{"compound": "HfSnSi2O8", "space_group": "I-4m2", "system": "In substituting for Si (site 1 of 2), 1 in 6", "method": "GGA-PBEsol", "lattice constant a [angstrom]": 6.556, "lattice constant c [angstrom]": 6.238, "⟨d⟩ from the doped site to its 4 NNs [angstrom]": 1.958, "volume change per atom [%]": 3.904}
{"compound": "triclinic Si6Ge3CSn2", "space_group": "P1, #1", "method": "GGA-PBEsol", "lattice constant a [angstrom]": 6.697, "lattice parameter b [angstrom]": 6.699, "lattice constant c [angstrom]": 6.721}
{"compound": "tetragonal ZrHfSi2O8", "space_group": "I-4m2, #119", "system": "substitutional titanium impurity at the silicon site (Ti_Si) (site 1 of 2), 1 in every 6 substituted", "method": "GGA-PBEsol", "lattice constant a [angstrom]": 6.619, "lattice constant c [angstrom]": 6.039, "⟨d⟩ from the doped site to its 4 NNs [angstrom]": 1.775, "volume change per atom [%]": 2.031}
{"compound": "1T-TaS2", "system": "substitutional bromine impurity at the sulfur site (Br_S), 1 in every 18 substituted", "method": "r2SCAN+D3(BJ)", "lattice constant a [angstrom]": 3.381, "lattice constant c [angstrom]": 5.993, "⟨d⟩ from the doped site to its 3 NNs [angstrom]": 2.754, "volume change per atom [%]": 2.225}
{"compound": "orthorhombic Al3Ga2P2As3", "space_group": "Imm2, #44", "method": "GGA-PBE", "lattice constant a [angstrom]": 3.993, "lattice parameter b [angstrom]": 19.95, "lattice constant c [angstrom]": 5.644, "density [g/cm³]": 3.745, "mean distance to the closest neighbouring atom [angstrom]": 2.420, "minimum nearest-neighbour distance [angstrom]": 2.395}
{"compound": "orthorhombic ordered TiGa0.5Al0.5", "space_group": "Pmmm, #47", "system": "substitutional tantalum impurity at the titanium site (Ta_Ti), 25% Ta doping, +1% biaxial strain in the (001) plane ({100} in the parent tetragonal cell)", "method": "GGA-PBE", "lattice constant a [angstrom]": 2.853, "lattice parameter b [angstrom]": 4.070, "lattice constant c [angstrom]": 5.601, "⟨d⟩ from the doped site to its 12 NNs [angstrom]": 2.845, "volume change per atom [%]": 0.567}
{"compound": "Ti2Sn2S7Se", "space_group": "P3m1", "system": "Bi substituting for Sn (site 2 of 2), 1 in 6", "method": "PBE+D3(BJ)", "lattice constant a [angstrom]": 3.562, "lattice constant c [angstrom]": 23.15, "⟨d⟩ from the doped site to its 6 NNs [angstrom]": 2.688, "volume change per atom [%]": 1.170}
{"compound": "corundum-type In2O3", "space_group": "R-3c, #167", "method": "GGA-PBE", "lattice constant a [angstrom]": 5.575, "lattice constant c [angstrom]": 14.76, "density [g/cm³]": 6.963, "mean distance to the closest neighbouring atom [angstrom]": 2.156, "average nearest-neighbor distance around In (CN = 6) [angstrom]": 2.222, "experiment": "a = 5.487, c = 14.51 Å (α, corundum), density 7.3115 g/cm³ (α, corundum)"}
{"compound": "rhombohedral Zn4MgS4Se", "space_group": "R3m, #160", "method": "r²SCAN", "lattice constant a [angstrom]": 3.886, "lattice constant c [angstrom]": 47.68, "density [g/cm³]": 3.938, "mean distance to the closest neighbouring atom [angstrom]": 2.355, "minimum nearest-neighbour distance [angstrom]": 2.327}
{"compound": "InGaPSb", "space_group": "R3m", "system": "Zn substituting for In, 1 in 7", "method": "GGA-PBE", "lattice constant a [angstrom]": 4.225, "lattice constant c [angstrom]": 21.46, "⟨d⟩ from the doped site to its 4 NNs [angstrom]": 2.541, "volume change per atom [%]": -2.651}
{"compound": "TaNb3", "space_group": "Fm-3m", "method": "GGA-PBE", "lattice constant a [angstrom]": 6.621}
{"compound": "NaCl-type BaS", "method": "GGA-PBE", "lattice constant a [angstrom]": 6.456, "density [g/cm³]": 4.181, "mean distance to the closest neighbouring atom [angstrom]": 3.228, "average nearest-neighbor distance around Ba (CN = 6) [angstrom]": 3.228, "experiment": "a = 6.37 Å (face-centered cubic), density 4.25 g/cm³"}
{"compound": "trigonal MoTaN2", "space_group": "P-3m1, #164", "method": "r²SCAN", "lattice constant a [angstrom]": 2.886, "lattice constant c [angstrom]": 5.775}
{"compound": "monoclinic ordered Ge0.5Si0.5O2", "space_group": "C2, #5", "system": "substitutional chlorine impurity at the oxygen site (Cl_O) (site 5 of 5), 1 in every 24 substituted", "method": "GGA-PBE", "lattice constant a [angstrom]": 9.328, "lattice parameter b [angstrom]": 5.111, "lattice constant c [angstrom]": 8.553, "⟨d⟩ from the doped site to its 2 NNs [angstrom]": 2.246, "volume change per atom [%]": 4.241}
{"compound": "cubic SnPd2Li", "space_group": "Fm-3m, #225", "system": "substitutional iron impurity at the palladium site (Fe_Pd), 1 in every 16 substituted", "method": "GGA-PBE", "lattice constant a [angstrom]": 6.338, "⟨d⟩ from the doped site to its 8 NNs [angstrom]": 2.709, "volume change per atom [%]": -0.625}
{"compound": "hexagonal TiWSe4", "space_group": "P-6m2, #187", "system": "substitutional niobium impurity at the tungsten site (Nb_W), 1 in every 4 substituted", "method": "rev-vdW-DF2", "lattice constant a [angstrom]": 3.406, "lattice constant c [angstrom]": 12.83, "⟨d⟩ from the doped site to its 6 NNs [angstrom]": 2.595, "volume change per atom [%]": 0.840}
{"compound": "orthorhombic TlCl", "space_group": "Cmcm, #63", "system": "(100) biaxial strain, ε∥ = -0.5%", "method": "GGA-PBEsol", "lattice constant a [angstrom]": 4.214, "lattice parameter b [angstrom]": 11.82, "lattice constant c [angstrom]": 4.640}
{"compound": "Pd", "space_group": "Fm-3m", "method": "GGA-PBE", "lattice constant a [angstrom]": 3.940, "experiment": "a = 3.89 Å (fcc)"}
{"compound": "trigonal ordered Mg0.25Zn0.75O", "space_group": "P3m1, #156", "system": "substitutional aluminum impurity at the zinc site (Al_Zn) (site 3 of 6), with 16.7% aluminum", "method": "GGA-PBE", "lattice constant a [angstrom]": 3.265, "lattice constant c [angstrom]": 21.86, "⟨d⟩ from the doped site to its 4 NNs [angstrom]": 1.882, "volume change per atom [%]": 2.178}
{"compound": "orthorhombic PdGe", "method": "GGA-PBEsol", "lattice constant a [angstrom]": 5.717, "lattice parameter b [angstrom]": 3.568, "lattice constant c [angstrom]": 6.205, "density [g/cm³]": 9.396, "mean distance to the closest neighbouring atom [angstrom]": 2.484, "minimum nearest-neighbour distance [angstrom]": 2.484, "experiment": "a = 5.782, b = 3.481, c = 6.259 Å (on the paper's own axes)"}
{"compound": "face-centered cubic Ag", "method": "GGA-PBE", "lattice constant a [angstrom]": 4.149, "density [g/cm³]": 10.03, "mean distance to the closest neighbouring atom [angstrom]": 2.934, "minimum nearest-neighbour distance [angstrom]": 2.934, "experiment": "a = 4.09 Å (fcc, 300 K, derived from recommended density), density 10.5 g/cm³ (cubic close-packed)"}
{"compound": "β-Mg3As2", "space_group": "P-3m1, #164", "method": "GGA-PBEsol", "lattice constant a [angstrom]": 4.261, "lattice constant c [angstrom]": 6.681, "experiment": "a = 4.264, c = 6.738 Å (La2O3 type)"}
{"compound": "tetragonal ordered Sn0.125Ge0.125Si0.75", "space_group": "P-42m, #111", "method": "GGA-PBE", "lattice constant a [angstrom]": 5.645, "lattice constant c [angstrom]": 5.654}
{"compound": "monoclinic Si8C7Ge", "space_group": "Pm, #6", "method": "r²SCAN", "lattice constant a [angstrom]": 5.539, "lattice parameter b [angstrom]": 3.137, "lattice constant c [angstrom]": 10.63, "lattice parameter β (conventional cell) [°]": 99.89}